Simulation summary

CaSb₂Zn₂ (112̄0) surface (space group P3̄m1), 9.0 Å thick film | PBE | valence band maximum below the vacuum level 4.0 eV
TiNiCuZn (space group P4mm) | PBE | softest optical mode frequency at q = 0 (negative if unstable) 136.4 cm-1
Ac2ZnPb (space group Fm-3m), Sr substituting for Ac, 1 in 16 | r2SCAN | DOS within ~0.4 eV of EF 0.822 states/eV per atom
GeSi₄Sn (space group P3m1) | PBE | E_form 0.1 eV/atom
rutile O₂Ti (100) surface, 9.2 Å thick film | PBE | valence band maximum below the vacuum level 7.7 eV; vs observed: O2Ti (P42/mnm): ionisation energy = 7.36 eV (single crystal, (001) face, photoelectron spectroscopy)
Ge₂Si₂TiW (110) surface (space group F222), 4.1 Å thick film | PBEsol | valence band maximum below the vacuum level 4.4 eV
CHf₂N₂Zr (110) surface (space group I4mm), 4.5 Å thick film | PBEsol | γ_surf 1.9 J/m^2
CaPd5 (space group P6/mmm), Ag substituting for Pd (8-fold site), 1 in 30 | r2SCAN | substitutional energy 0.2 eV
Ga3Al5N8 (space group Cm), Ge substituting for Ga (site 1 of 3), 1 in 6 | LDA | calculated largest spacing between adjacent energy levels near the Fermi level 3.009 eV | calculated energy separation between the highest filled and lowest empty states 0.000 eV
zeta-C₃Nb₄ | r2SCAN | E_form -0.7 eV/atom
NiAs-type AuSn (112̄0) surface, 6.5 Å thick film | PBE | work function Φ 4.2 eV
LiAuS (space group Fddd), Zn substituting for Li, 1 in 8 | PBE+D3(BJ) (remark: doubtful: it includes the strain energy of another functional's geometry) | substitutional energy 2.8 eV
CdMgO₄Zn₂ (space group Pm) | mBJ | hole effective mass mh* harmonically averaged over directions 1.228 m_0
MoSSe (space group Pnma), two-dimensional crystal, 4 layers thick | r2SCAN+D3(BJ) | cleavage energy Ecl 0.5 J/m^2
MoSi₄W (100) surface (space group C2/m), 8.1 Å thick film | MACE-MPA-0 (machine-learned potential) | γ_surf 2.3 J/m^2
niccolite (AsNi), (101̄0)-oriented surface, 6.2 Å thick film | r2SCAN | DOS within ~0.2 eV of EF 0.823 states/eV per atom
C₃Si₂Sn (space group Imm2) | PBE | unit-cell edge length a 3.241 Å | lattice parameter b 9.766 Å | unit-cell edge length c 4.621 Å | density 4.789 g/cc | mean nearest-neighbor separation 1.934 Å | shortest nearest-neighbor distance 1.884 Å
AgAl (space group R-3m), (11-20) surface, 7.3 Å film | EAM (force field) | γ_surf 1.1 J/m^2
OSc₂SeTe (112̄0) surface (space group R3m), 3.7 Å thick film | PBEsol | mean nearest-neighbor separation 2.321 Å | slab thickness d between the centres of the outermost atoms 3.526 Å | shortest nearest-neighbor distance 1.867 Å
m-HfO₂, substitutional N impurity at the O site (4-fold site), 6.25% N-doped | HSE06@PBE | calculated largest spacing between adjacent energy levels near the Fermi level 3.395 eV | calculated energy separation between the highest filled and lowest empty states 1.915 eV | total magnetization of the cell 1 μB | largest on-site spin moment 0.231 μB; vs observed: undoped HfO2 (monoclinic, P21/c): band gap = 5.7 eV
AsGaInP (space group Pmc2₁) | PET-MAD-S 1.6+D3(BJ) (machine-learned potential) | E_form -0.4 eV/atom
Ag₂AlAs₂GaI₂ (100) surface (space group C2), 6.1 Å thick film | r2SCAN | valence band maximum below the vacuum level 5.0 eV
Mo4GaSe4S4 (space group Cm), neutral Mo vacancy (next to 3 Mo, 3 S and 3 Se), 26-atom cell | PBEsol (remark: doubtful) | DOS within ~0.4 eV of EF 0.344 states/eV per atom | spin polarization near the Fermi level -8.66 %
CdHgSTe (space group Pmm2), substitutional Bi impurity at the Cd site, 1 in every 8 substituted | PBE | calculated largest spacing between adjacent energy levels near the Fermi level 0.228 eV | calculated energy separation between the highest filled and lowest empty states 0.000 eV
C₄Hf₂MoSi (space group P3m1), substitutional B impurity at the C site (next to 1 Hf and 3 Mo), 1 in every 16 substituted | PBE | DOS within ~0.4 eV of EF 0.284 states/eV per atom
Cd2SeS (space group P-4m2) | PET-MAD-S 1.6 (machine-learned potential) | shear modulus (VRH average) 14.97 GPa | isotropic Young's modulus in the Voigt–Reuss–Hill (VRH) scheme 41.14 GPa | E_mix (ref. CdSe and CdS, both F4̄3m) 4.526 meV per atom | νH 0.374 | longitudinal wave velocity of the polycrystalline aggregate 3.796 km s⁻¹ | vt (polycrystal) 1.704 km s⁻¹
Fe₂GaN₃ (010) surface (space group Imm2), 9.4 Å thick film | PBE (remark: doubtful) | DOS within ~0.2 eV of EF 0.723 states/eV per atom
CrGeTe₃ (space group R3̄), two-dimensional crystal, 1L | PBE+D3(BJ) | conduction band minimum below the vacuum level 4.6 eV
CSi (space group I4̄m2), +1% biaxial strain in the (001) plane | PBE | unit-cell edge length a 3.133 Å | unit-cell edge length c 4.345 Å
AlN (space group F-43m), (110) surface, 13.9 Å film | r2SCAN | conduction band minimum below the vacuum level 2.5 eV; vs observed: AlN (phase not stated): electron affinity = 1.9 eV (clean surface, approximate)
CuGaSSe (112̄0) surface (space group P3m1), 7.9 Å thick film | PBE | calculated direct band gap 0.518 eV; vs observed: bulk CuGaSSe (I-42d): optical gap = 1.92 eV (absorption)
InGaSSe (space group R3m), sheet, 2 layers | HSE06@PBE (remark: doubtful) | valence band maximum below the vacuum level 5.7 eV